Task: estimate the SevenNet-0 (machine-learned potential) result for Ca4Au4AsPBi2 (P3m1).
Answer: bulk modulus B 45 GPa

Q: What does MACE-MPA-0 (machine-learned potential) give for Ag4In2SnSb (Pm) (remark: doubtful: it relaxed to a cell whose proportions differ from the given one's by over 8%; without LO-TO splitting)?
A: The ω_max(Γ) is 133 cm-1.

Task: estimate the DFT-PBEsol result for SrPdNi4 (P-6m2).
Answer: volume 14.8 A^3/atom

Q: What does DFT-r2SCAN give for BaMgCu2P2 (P-3m1) (+3% biaxial strain parallel to (10-10))?
A: The DOS near E_F (about ±0.2 eV) is 0.109 states/eV per atom, the E_strain is 13.29 meV atom⁻¹ and the mean in-plane stress σ_∥ (positive = tensile) is 3.711 GPa.

Experimentally, WO3 (P21/c) at ambient pressure has a volume of 13.24 Å³/atom (diffraction).
Q: What does r2SCAN+SOC give for orthorhombic WO3 (Pbcn) (at 8 gigapascals)?
A: The volume is 12.1 A^3/atom.

Q: What does DFT-PBEsol give for BaTaO3 (P63/mmc)?
A: The volume is 13.9 A^3/atom.

Q: What does rSCAN give for Sn3PtS8 (P-3m1)?
A: The theoretical minimum vertical band gap is 1.765 eV.

Task: estimate the DFT-PBEsol result for Rb2CaCl2I2 (I4/mmm).
Answer: bulk modulus B 17 GPa

Task: estimate the r2SCAN+rVV10 result for Pb3Te4 (R-3m).
Answer: volume 34.1 A^3/atom

Q: What does BEEF-vdW give for Ni4Mo3WSe16 (C2)?
A: The volume is 20.0 A^3/atom.

Q: What does DFT-PBEsol give for Ca2BiInS5 (Cmc21) (at 6 gigapascals)?
A: The reciprocal of the direction-averaged inverse hole effective mass is 0.698 m0.

Task: estimate the DFT-HSE06 result for SrScS2 (R-3m).
Answer: DOS near E_F (about ±0.4 eV) 0.352 states/eV per atom

Q: What does DFT-r2SCAN give for ScSbIn2O6 (R3)?
A: The ΔE_f is -2.14 eV per atom.

Q: What does DFT-PBEsol give for PtAu2Cu4 (Cmmm)?
A: The cell parameter along the c axis is 2.726 Å, the density is 14.36 g/cm³ and the average nearest-neighbor distance ⟨d_NN⟩ is 2.575 Å.

Task: estimate the DFT-HSE06 result for La4Zn2In (R-3m).
Answer: ΔE_f -0.30 eV per atom

Q: What does DFT-HSE06 give for LuGa2 (P6/mmm)?
A: The DOS near E_F (about ±0.2 eV) is 0.329 states/eV per atom, the mean Fermi speed is 7.839 10⁵ m/s, the Hill-averaged shear modulus G_H is 56.54 GPa, the polycrystalline Young's modulus (Hill) is 138.1 GPa, the C11 is 163.5 GPa and the C12 is 37.09 GPa.

Q: What does WC give for KAg2PCl6 (R3) (remark: doubtful)?
A: The reciprocal of the direction-averaged inverse hole effective mass is 2.047 m0.

Q: What does GFN1-xTB (tight binding) give for Si5Ge4Sn (Imm2) (+1.2% uniaxial strain along [001])?
A: The E_strain is 0.755 meV atom⁻¹ and the uniaxial normal stress (compression negative) is 0.868 GPa.

Task: estimate the r2SCAN+rVV10 result for Ca4CoNi3Ga8 (Cm).
Answer: ΔE_f -0.48 eV per atom

Task: estimate the MACE-MPA-0 (machine-learned potential) result for Ba2ScBiZr2O9 (Cmmm).
Answer: ΔE_f -2.97 eV per atom

Task: estimate the PET-OMAD-S (machine-learned potential) result for Hf3TiRh4Si4 (P-1).
Answer: volume 15.1 A^3/atom

Q: What does DFT (LDA) give for ordered AlAs0.8Sb0.2 (Imm2)?
A: The conduction-band effective mass is 0.32 m0.

Q: What does TASK give for Zr3Pt2NiSi3 (P3m1) (on the lattice of Ti3Pt2NiSi3)?
A: The reciprocal of the direction-averaged inverse hole effective mass is 1.280 m0.

Task: estimate the PET-OMat-S (machine-learned potential) result for BaTiSe3 (P3m1) (+1.5% shear strain between [0001] and [11-20]).
Answer: E_strain 0.452 meV atom⁻¹ and shearing stress 0.368 GPa

Q: What does DFT-r2SCAN give for Nb2MnAu9 (P4/mmm) (remark: doubtful)?
A: The bulk modulus B is 147 GPa.

Q: What does DFT-r2SCAN give for ordered In0.4Ga0.6P0.6Sb0.4 (R3m)?
A: The ΔE_f is -0.26 eV per atom.

Q: What does DFT (LDA) give for Nb2Ir2GaBi (I-42d) (cell parameters taken from Nb2Co2GaBi)?
A: The reciprocal of the direction-averaged inverse hole effective mass is 0.360 m0.

Task: estimate the DFT-r2SCAN result for Y2Ni3SnGe4 (P-4m2).
Answer: ΔE_f -0.56 eV per atom

Q: What does DFT-HSE06 give for ZrIr2Co (P4/mmm)?
A: The DOS near E_F (about ±0.2 eV) is 0.462 states/eV per atom, the mean Fermi speed is 5.973 10⁵ m/s, the Hill-averaged shear modulus G_H is 155.4 GPa, the polycrystalline Young's modulus (Hill) is 390.1 GPa, the C11 is 427.4 GPa and the C12 is 158.1 GPa.

Q: What does DFT-PBEsol give for Y2Al3 (Cmcm)?
A: The theoretical bandgap is 0.00 eV.

Task: estimate the MACE-MPA-0 (machine-learned potential) result for TaWMoN3 (R3) ([0001] axis strained uniaxially by +1.5%).
Answer: E_strain 4.771 meV atom⁻¹ and uniaxial normal stress (compression negative) 9.866 GPa

Q: What does DFT-r2SCAN give for ordered Ge0.3Si0.7 (Cm)?
A: The ΔE_f is 0.01 eV per atom.